{"compound": "2H-ScCuO2", "space_group": "P6_3/mmc", "method": "PBEsol", "volume per atom [Å³ per atom]": 13, "experiment": "volume = 12.79 Å³/atom (300 K, diffraction)"}
{"compound": "rhombohedral Mg2LaTaO6", "space_group": "R-3", "method": "HSE06+BSE", "remark": "doubtful", "binding energy of the lowest zero-momentum exciton [eV]": 1.267, "E_X (lowest bright state) [eV]": 4.876, "strong-absorption onset (α = 10 μm⁻¹) [eV]": 4.752, "optical reflectance for 589 nm light [%]": 11.78, "refractive index at a wavelength of 589 nm": 2.045}